Simulation summary

Within r2SCAN+D3(BJ)-ATM, yttrium oxybromide [R-3m, no. 166] is found to have an E_form of -3.35 eV/atom.

Within DFT-HSE06, blue gold (AuIn2) (remark: doubtful: it includes the strain energy of another functional's geometry) is found to have an E_form of -0.27 eV/atom. As measured, it has a formation enthalpy of -18 kcal/mol (298.15 K).

Within DFT-HSE06, BaAg4As2 [R-3m, no. 166] is found to have an E_form of -0.41 eV/atom.

Sr2CaAlN3 [P4/mmm] was studied in RPA@r2SCAN, where its E_form equals -0.76 eV/atom.

Within DFT-r2SCAN, In2Al2NAs3 [Cm, no. 8] is found to have an E_form of -0.36 eV/atom.

Within DFT-PBEsol, YAu2Si2 [I4/mmm, no. 139] is found to have an E_form of -0.65 eV/atom.

Al2Te5 [I4/m, no. 87] was studied in PET-OMAD-S (machine-learned potential), where its E_form equals -0.29 eV/atom.

Within SevenNet-0 (machine-learned potential), Rb3K3OS2 [Fmm2, no. 42] is found to have an E_form of -0.94 eV/atom.

ScAgS2 [P-421m, no. 113] was studied in DFT-HSE06, where its E_form equals -1.37 eV/atom.

Within vdW-DF3-opt1, Ca2Y2AgAuSe2Te4 [Amm2] is found to have an E_form of -1.29 eV/atom.

CuFe2IO6 [R3, no. 146] was studied in r2SCAN+rVV10, where its E_form equals -0.97 eV/atom.

Sr2Bi2S5 [C2/m, no. 12] was studied in DFT-PBEsol, where its E_form equals -1.12 eV/atom.

ZrWO4 [Pc] was studied in DFT-r2SCAN, where its E_form equals -2.70 eV/atom.

Within MACE-MPA-0 (machine-learned potential), BaRh2Ge2 [I4/mmm] is found to have an E_form of -0.76 eV/atom.

Within DFT-PBEsol, ZrNbMoN3 [P-3m1] is found to have an E_form of -1.15 eV/atom.

Within DFT-PBEsol, Y2GaAg [Fm-3m, no. 225] is found to have an E_form of -0.51 eV/atom.

Within WC, Na2MgZrS4 [P2/m, no. 10] (remark: doubtful: it includes the strain energy of another functional's geometry) is found to have an E_form of -1.49 eV/atom.

Ge2LaNbO6 [R3, no. 146] was studied in vdW-DF2 (remark: doubtful: it relaxed to a cell whose proportions differ from the given one's by over 8%), where its E_form equals -2.55 eV/atom.

Within r2SCAN+D3(BJ), ordered BaI1.5Br0.5 [P-4m2, no. 115] is found to have an E_form of -2.41 eV/atom.

Within DFT (LDA), LaLu3Te4F4 [Imm2, no. 44] (remark: doubtful: it includes the strain energy of another functional's geometry) is found to have an E_form of -2.60 eV/atom.

Within MACE-MPA-0 (machine-learned potential), Ti3WAu2 [P4/mmm] is found to have an E_form of -0.30 eV/atom.

CaRuSi2 [P4/mmm, no. 123] was studied in SCAN, where its E_form equals -0.43 eV/atom.

Within DFT-HSE06, TiWCN [Pmn21, no. 31] (remark: doubtful: it includes the strain energy of another functional's geometry) is found to have an E_form of -0.65 eV/atom.

CoSi2 [Cmce] was studied in PET-OMat-S (machine-learned potential), where its E_form equals -0.42 eV/atom. Measurements on CoSi2 (Fm-3m) find a formation enthalpy of -98.7 kJ/mol (powder, 298 K, Knudsen effusion mass spectrometry).

Within r2SCAN+SOC, BaYCuSe3 [Cmcm] (remark: doubtful: it includes the strain energy of another functional's geometry) is found to have an E_form of -1.85 eV/atom.

Within DFT-r2SCAN, SrYAgSe3 [Cmcm, no. 63] is found to have an E_form of -1.75 eV/atom.

Zr2Ru3PdSi3 [Amm2, no. 38] was studied in DFT-HSE06 (remark: doubtful: it includes the strain energy of another functional's geometry), where its E_form equals -0.90 eV/atom.

Ga2Al2TeSe5 [P1, no. 1] was studied in DFT-r2SCAN, where its E_form equals -0.79 eV/atom.

Within MACE-MPA-0 (machine-learned potential), In2Al4P3Bi3 [P3m1] (remark: doubtful: it relaxed to a cell whose proportions differ from the given one's by over 8%) is found to have an E_form of -0.13 eV/atom.

VAl [Cmmm, no. 65] was studied in RPA@r2SCAN, where its E_form equals -0.25 eV/atom.

Y2AuAg [Amm2, no. 38] was studied in BLYP (remark: doubtful: it includes the strain energy of another functional's geometry), where its E_form equals -0.69 eV/atom.

Within TM, Mn3SnGe2 [P6/mmm, no. 191] is found to have an E_form of -0.21 eV/atom.